DFT results

ordered GaP0.5As0.5 [Pmn21, #31] by r2SCAN meta-GGA → atomic volume 21.4 Å3/atom
alpha-Si3N4 [P31c, #159], (10-10) in-plane biaxial strain of -0.5% by GGA-PBEsol → atomic volume 10.5 Å3/atom; vs lab value: unstrained Si3N4 (P31c): volume = 10.49 Å³/atom (diffraction)